At the DFT-PBE level, a 2D slab of VPtS2Se2 shows an avg. NN distance r_NN of 2.445 Å, a geometric thickness (center to center of the outermost atoms) of 3.024 Å, an a-axis length of 3.458 Å, a lattice parameter b of 6.169 Å and a Pt-site bond length averaged over the 6 nearest neighbours of 2.487 Å.
At the DFT-r2SCAN level, KF (space group Fm-3m) (at 7.5 GPa) shows a theoretical band-gap energy of 7.78 eV. In the lab, KF (Fm-3m) at ambient pressure shows a band gap of 10.9 eV.
At the DFT-r2SCAN level, Ag5In4Sn (space group Cm) shows a d_min(In–first shell) of 2.871 Å and a maximum first-shell bond length around indium of 3.797 Å.
At the r2SCAN+D3(BJ) level, WMoS3Se (space group P3m1) (+2.4% equibiaxial strain in (0001), other strain components zero) shows a theoretical band-gap energy of 0.62 eV.
At the DFT-r2SCAN level, Na2CoFeF6 (space group C2/m) shows a net magnetic moment μ of 0.70 Bohr magnetons per atom.
At the DFT-PBEsol level, L12 NbZn3 shows a density of states N(E) averaged over approximately E_F ± 0.2 eV of 0.340 states/eV per atom, a mean carrier speed at the Fermi energy of 5.555 10⁵ m/s, a VRH shear modulus G of 80.90 GPa, a polycrystalline Young's modulus (Hill) of 203.3 GPa, an elastic modulus C11 of 217.3 GPa and an elastic modulus C12 of 100.2 GPa.
According to SevenNet-0 (machine-learned potential), HfZr2N3 (space group P2/m) (under biaxial strain of +1.5% in the (001) plane) has an atomic volume of 12.2 Å^3/atom.
At the DFT-PBE level, 2H-SiC (space group P63mc) shows a theoretical band-gap energy of 2.29 eV. Experimentally, it has a band gap of 3.2 eV (2H).
At the RPBE level, Ti2N2O (space group Cmc21) (remark: doubtful) shows a hole conductivity effective mass (directional harmonic mean) of 1.875 m₀.
According to RPBE, bct In (external pressure of 1 GPa) has a density of states N(E) averaged over approximately E_F ± 0.2 eV of 0.468 states/eV per atom and a mean carrier speed at the Fermi energy of 14.36 10⁵ m/s.
According to DFT-PBE, ZrO2 (space group P42/nmc) (external pressure of 6 GPa) has an atomic volume of 11.2 Å^3/atom. In experiments on ZrO2 (P42/nmc) at ambient pressure, the volume is 11.13 Å³/atom (diffraction).
According to DFT-PBE, Ag3CuNi2Sn2 (space group Pm) has a density of states N(E) averaged over approximately E_F ± 0.2 eV of 0.440 states/eV per atom.
At the DFT-r2SCAN level, YTiO3 (space group Pm-3m) shows an enthalpy of formation of -3.29 eV/atom.
According to DFT-PBEsol, a 2D slab of As2S3 (with the lattice vectors of As2Se3) has a VBM depth below vacuum of 5.78 eV.
At the rSCAN level, HfN (space group P63/mmc) shows a theoretical band-gap energy of 0.00 eV. As measured, HfN (Fm-3m) has a band gap of 0 eV (a metal, no gap).
According to r2SCAN+D3(BJ), ordered In0.5Al0.5N (space group P3m1) (under biaxial strain of +1% in the (0001) plane) has an electron effective mass of 0.17 m₀.
According to PBE0@PBE, KSbO3 (space group R-3) (on the lattice of AgSbO3) has a theoretical band-gap energy of 5.26 eV.
At the DFT-PBEsol level, SnSi2Ge3 (space group Imm2) (under biaxial strain of +2.4% in the (001) plane) shows a lowest Γ-point phonon frequency excluding acoustic modes (imaginary reported as negative) of 66.35 cm-1.
At the DFT-PBEsol level, MgCaO2 (space group R-3m) (-1% biaxial strain in the (11-20) plane) shows an atomic volume of 11.3 Å^3/atom.
At the DFT-PBEsol level, FePtPd2Ni4 (space group Pmm2) (+0.5% biaxial strain in the (010) plane) shows an atomic volume of 12.3 Å^3/atom.
At the PET-OMat-S (machine-learned potential) level, ordered W0.75Mo0.25Se2 (space group Pm) (remark: doubtful: it includes the strain energy of another functional's geometry) shows an enthalpy of formation of -0.45 eV/atom.
According to revPBE, Li2TiWO6 (space group P4/m) has an electron effective mass of 0.49 m₀.
According to PET-OMat-S (machine-learned potential), Zn3SSeTe (space group P3m1) (remark: without LO-TO splitting) has a maximum zone-center phonon frequency (no LO-TO splitting) of 286 cm-1.
At the DFT-r2SCAN level, Cd3Se2Te (space group P3m1) (+3% biaxial strain in the (0001) plane) shows a strain energy of 13.31 meV atom⁻¹ and an average in-plane stress (tensile positive) of 2.246 GPa.